Computed values

ordered Si0.5Ge0.5O2 (Pmma), (2,2) superlattice
functional: MACE-MPA-0 (machine-learned potential)
average volume per atom: 19.2 Å^3/atom

ordered Hf0.5Zr0.5Cl4 (P-1), (2,2) superlattice
functional: r2SCAN+D3(BJ)
average volume per atom: 27.1 Å^3/atom

YLuO3 (P-3m1), 2 + 2 superlattice
functional: DFT (PBE)
average volume per atom: 13.2 Å^3/atom

Ga3AlP2SbAs (Pm), (2,2) superlattice
functional: r2SCAN meta-GGA
average volume per atom: 22.9 Å^3/atom

NbW (P4/nmm), (2,2) superlattice
functional: DFT (PBE)
average volume per atom: 17.0 Å^3/atom

HgZnSeTe (Pmm2)
functional: Stillinger-Weber (force field)
average volume per atom: 28.0 Å^3/atom

PbSi2Ge3 (Imm2)
functional: DFT (PBEsol)
average volume per atom: 24.2 Å^3/atom

Ga2AlInP4 (P222), (3,3) superlattice
functional: DFT (PBE)
average volume per atom: 22.1 Å^3/atom

In3GaTe2SeS (P3m1), 1 + 1 superlattice
functional: MACE-MPA-0+D3(BJ) (machine-learned potential)
average volume per atom: 30.4 Å^3/atom

Zn2SSe (P-4m2)
functional: Stillinger-Weber (force field)
average volume per atom: 21.5 Å^3/atom

ZnGeAsP (I212121), (1,1) superlattice
functional: DFT (PBE)
average volume per atom: 21.9 Å^3/atom

TaVC2 (Imm2)
functional: DFT (PBEsol)
average volume per atom: 10.3 Å^3/atom

α-Zr (P63/mmc)
functional: DFT (PBE)
average volume per atom: 23.4 Å^3/atom
experimental value: volume = 23.28 Å³/atom (diffraction)

Y2TaNbO8 (P1), 1 + 1 superlattice
functional: DFT (PBE)
average volume per atom: 12.1 Å^3/atom

MoVSe4 (P-6m2)
functional: rev-vdW-DF2
average volume per atom: 20.3 Å^3/atom

ZrTiNb2Si4 (Pmmm), 1 + 1 superlattice
functional: DFT (PBE)
average volume per atom: 16.1 Å^3/atom

PdPtSi2 (Pmn21), (2,2) superlattice
functional: PET-MAD-S 1.6 (machine-learned potential)
average volume per atom: 15.0 Å^3/atom

ordered Al0.5Ga0.5P (P-4m2), (2,2) superlattice
functional: DFT (PBE)
average volume per atom: 20.9 Å^3/atom

In2AlGaSb4 (Pm), (2,2) superlattice
functional: PET-OMAD-S (machine-learned potential)
average volume per atom: 31.7 Å^3/atom

Ga4P2SbAs (Cm), (1,1) superlattice
functional: DFT (PBEsol)
average volume per atom: 22.7 Å^3/atom

HfCo2Ge (P4/mmm)
functional: MACE-MPA-0 (machine-learned potential)
average volume per atom: 14.0 Å^3/atom

In2B2N2SbAs (R3m), (2,2) superlattice
functional: DFT (PBEsol)
average volume per atom: 15.9 Å^3/atom

ordered Si0.5Ge0.5 (I-4m2), (3,3) superlattice
functional: SevenNet-0 (machine-learned potential)
average volume per atom: 21.9 Å^3/atom

WMoS4 (P-6m2)
functional: PBE+D3(BJ)
average volume per atom: 17.3 Å^3/atom

CuAu-ordered InGaP2 (P-4m2)
functional: GFN1-xTB (tight binding)
average volume per atom: 24.1 Å^3/atom

CdHgZn2Se4 (P3m1), (2,2) superlattice
functional: PET-OMat-S (machine-learned potential)
average volume per atom: 26.9 Å^3/atom

PtPdSiGe (Pmc21), (1,1) superlattice
functional: PET-OMAD-S (machine-learned potential)
average volume per atom: 15.3 Å^3/atom

Mg3In3Si2 (Pm)
functional: RPBE
average volume per atom: 24.0 Å^3/atom

ordered Hf0.5Ti0.5H2 (P4/nmm), (2,2) superlattice
functional: DFT (PBEsol)
average volume per atom: 7.7 Å^3/atom

Cs2Sn2IBr4Cl (P4/mmm), (1,1) superlattice
functional: DFT (PBEsol)
average volume per atom: 39.1 Å^3/atom

AgCuNiSn (Pm), (2,2) superlattice
functional: MACE-MPA-0 (machine-learned potential)
average volume per atom: 15.6 Å^3/atom

Ti2Mo2CN (Imm2)
functional: r2SCAN meta-GGA
average volume per atom: 12.6 Å^3/atom